1. monoclinic Nb₂TiC₂ (C2/c): r2SCAN+DMFT at 600 K with a fixed double counting, paramagnetic paramagnet's gap by DMFT 0.0 eV, mass enhancement by DMFT 1.11, electronic heat capacity coefficient γ by DMFT, per formula unit 8.8 mJ/(mol K²), instantaneous local moment by DMFT 1.689 μB
2. CdGaAlSe4 (I-4): HSE06, with r2SCAN's spin-orbit correction theoretical band gap in the cell 2.54 eV
3. FeAlO3 (R3c): HSE06 theoretical least direct gap 3.90 eV
4. rock-salt LuSe: r2SCAN volume 22.2 Å³/atom [experiment: volume = 21.67 Å³/atom (diffraction)]
5. trigonal Ta₂ZrC₃ (P3̄m1): r2SCAN density 11.59 g/cm³, energy above competing phases -1 meV/atom, cohesive energy 8.24 eV/atom, states at Fermi level 0.26 per eV per atom
6. hexagonal GaFeMn (P6₃/mmc), (101̄2) surface: r2SCAN surface energy 1.59 J/m2
7. orthorhombic FeScSi₂ (Cmce): r2SCAN volume 14.1 Å³/atom
8. monoclinic C₁₂TeF₁₀ (P2₁), (101̄) surface: r2SCAN+D4 surface energy 0.09 J/m2
9. monoclinic MoLaN₃ (C2/c): HSE06 theoretical least direct gap 3.22 eV, density 5.65 g/cm³, energy above competing phases 15 meV/atom
10. rhombohedral Ag₂GeTeO₆ (R3): r2SCAN magnetic moment 0.00 μB/atom
11. monoclinic AgNa₅O₄ (C2/m): r2SCAN magnetic moment 0.00 μB/atom
12. BaMg2Sb2 (P-3m1): r2SCAN theoretical least direct gap 1.97 eV
13. orthorhombic AlGa₂Pt₅ (Pbam): r2SCAN shear modulus 56.8 GPa, Young's modulus 156 GPa
14. monoclinic ordered Ba₀.₅Ca₀.₅P₂O₆ (P2₁/c): HSE06 theoretical band gap 7.67 eV
15. rhombohedral ordered CdTe₀.₈S₀.₂ (R3m): HSE06+D3 theoretical band gap 1.19 eV
16. Ti5Sn (P21/m), (010) surface: r2SCAN surface energy 1.77 J/m2